Ti2Co3Al in P4/mmm was studied in r²SCAN, where its formation energy equals -0.50 eV per atom.

Ni5Al in Pmmn was studied in rev-vdW-DF2, where its density of states within about 0.4 eV of the Fermi level equals 1.346 states/eV per atom, its spin polarisation near the Fermi level equals -22.10 % and its largest spin moment on one atom equals 0.255 μB.

Within r²SCAN, BiSb3S3 in R-3m (-2% biaxial strain in the (0001) plane) is found to have a calculated band gap of 0.00 eV.

Within HSE06, ordered Hg₀.₁₂₅Mg₀.₈₇₅S₀.₇₅Se₀.₂₅ in P3m1, no. 156 is found to have a calculated smallest direct gap of 2.387 eV.

A 2D sheet of ordered ZrS₁.₅Se₀.₅ was studied in HSE06, where its mean distance to the nearest neighbour equals 2.579 Å, its height between the outermost atoms equals 3.304 Å, its lattice constant a equals 3.703 Å, its lattice constant b equals 12.82 Å and its mean distance from the Zr site to its 6 nearest neighbours equals 2.593 Å.

InNi₂Co in P4/mmm, no. 123 was studied in PBEsol+SOC, where its net magnetic moment equals 0.51 μB per atom.

ordered Ga₀.₂Al₀.₈As in I4̄m2, no. 119 (under uniaxial strain of -1% in the [110] direction) was studied in vdW-DF, where its hole mass (harmonic mean over directions) equals 0.261 m_e.

Within PBEsol, In7NP6 in R3m is found to have a volume of 23.9 Å³ per atom.

Within MS1, HfInS2 in R-3m is found to have a volume of 24.8 Å³ per atom.

Within evGW@r²SCAN, SnHgAg₂STe₃ in Cm, no. 8 (remark: doubtful) is found to have a calculated smallest direct gap of 0.225 eV.

SnMn₄C₂As in P6̄m2, no. 187 (at the lattice parameters of Mn₄GeC₂As) was studied in r²SCAN, where its net magnetic moment equals 1.07 μB per atom.

Within LDA, ordered GeSe₀.₇₅Te₀.₂₅ in Pm, no. 6 (remark: doubtful: it includes the strain energy of another functional's geometry) is found to have a formation energy of -0.15 eV per atom.

Sr2YO3 in P-3m1 (P-3m1 order with 33% unlike pairs) was studied in HSE06, where its calculated band gap equals 0.00 eV.

Within LDA, molybdenum(IV) selenide (MoSe₂) in C2/m, no. 12 (at a pressure of 2 GPa) is found to have a volume of 18.9 Å³ per atom.

Within r²SCAN-L, ordered Sr₀.₅Ca₀.₅Co₂C₂ in I422, no. 97 is found to have a density of states within about 0.2 eV of the Fermi level of 0.557 states/eV per atom.

K2TlPO4 in Imm2 was studied in HSE06, where its volume equals 17.7 Å³ per atom.

Sn₂MnZr₄Hf₂ in Amm2, no. 38 was studied in MACE-MPA-0 (machine-learned potential) (remark: doubtful: it relaxed to a cell whose proportions differ from the given one's by over 8%), where its formation energy equals -0.35 eV per atom.

Within r²SCAN, LaCuSbS in R-3m is found to have a volume of 25.4 Å³ per atom.

Within r²SCAN, Mo₄Ti₅ in P3̄m1, no. 164 ((101̄0) in-plane biaxial strain of +2.4%, no out-of-plane cell relaxation) is found to have a mean distance to the nearest neighbour of 2.566 Å, a shortest distance from Ti to its first shell of neighbours of 2.550 Å and a longest distance from Ti to its first shell of neighbours of 3.324 Å.

Within r²SCAN+D3(BJ), Ti2S2SeTe in Cm (at 1 GPa) is found to have a density of states within about 0.2 eV of the Fermi level of 0.272 states/eV per atom.

Zn₄NbSc in F4̄3m, no. 216 was studied in SCAN, where its density of states within about 0.2 eV of the Fermi level equals 1.421 states/eV per atom.

Within HSE06+D3(BJ), RbAs₄N₃O₆ in P6/mmm, no. 191 is found to have a mean electron effective mass of 0.41 electron masses.

sulfurous dichloride (SOCl₂) in P2₁/m, no. 11 was studied in HSE06+BSE, where its binding energy of the lowest direct exciton equals 2.260 eV, its energy of the lowest bright exciton equals 2.622 eV and its refractive index at 589 nm with excitons equals 1.966.

Zn₅Au₂Pd in I4/mmm, no. 139 (at a pressure of 12 GPa) was studied in LDA, where its calculated band gap equals 0.00 eV.

Within PBEsol, PdLa₂BaO₅ in P4/mbm, no. 127 is found to have a volume of 15.3 Å³ per atom.

Nb₄HfC₅ in R3̄m, no. 166 was studied in LDA, where its density of states within about 0.2 eV of the Fermi level equals 0.285 states/eV per atom.

RuTiSi in Pnma, no. 62 (-1.5% (001) biaxial strain) was studied in HSE06, where its volume equals 14.1 Å³ per atom. Experimentally, unstrained RuTiSi (Ima2) has a volume of 14.16 Å³/atom (diffraction).

Li2MoF6 in P312 (-1.5% biaxial strain in the (0001) plane, other dimensions held) was studied in PBEsol, where its density of states within about 0.2 eV of the Fermi level equals 0.857 states/eV per atom, its spin polarisation near the Fermi level equals 100 %, its largest spin moment on one atom equals 1.676 μB, its energy relative to the unstrained cell equals 2.818 meV/atom and its mean in-plane stress, positive in tension equals -1.833 GPa.

Ni5AlSe2 in I4/mmm (+0.75% biaxial strain in the (001) plane) was studied in r²SCAN+D3(BJ), where its volume equals 14.3 Å³ per atom.

Within HSE06, Zn3HgSSe3 in Pm is found to have a formation energy of -0.71 eV per atom.

Within SevenNet-l3i5 (machine-learned potential), Al₂Ta₂Ti in P4/mbm, no. 127 (remark: without LO-TO splitting) is found to have a highest zone-center phonon frequency of 470 cm⁻¹.

Ru₄Zr₂TiGe₂Si₂ in Immm, no. 71 was studied in HSE06, where its formation energy equals -0.80 eV per atom.